Simulation summary

When V2MoO6 (P-31m) is calculated with r2SCAN, the volume is 10 Å³/atom. When Zr3O (P-31c) is calculated with PBEsol, the volume is 18 Å³/atom. Measurements on Zr3O (R-3c) find a volume of 17.83 Å³/atom (diffraction). When TaCr5 (Cmmm) is calculated with SevenNet-l3i5 (machine-learned potential), the volume is 13 Å³/atom. When Ca2IrZnC (P4/mmm) (at 5 GPa) is calculated with PET-OMat-S (machine-learned potential), the volume is 19 Å³/atom. We ran HSE06+D3 on C2H4S2 (Pna2_1) (pressure: 4.5 GPa) and found that its volume is 11 Å³/atom. We ran vdW-DF3-opt2 on Rb2GeBr2I2 (I4/mmm) and found that its volume is 38 Å³/atom. We ran PET-OMat-S (machine-learned potential) on URuGa (P-62m) (+0.75% uniaxial strain parallel to [0001]) and found that its volume is 18 Å³/atom. When Ti2NiPt (Pmm2) (pressure: 2 GPa) is calculated with HSE03+SOC, the volume is 14 Å³/atom.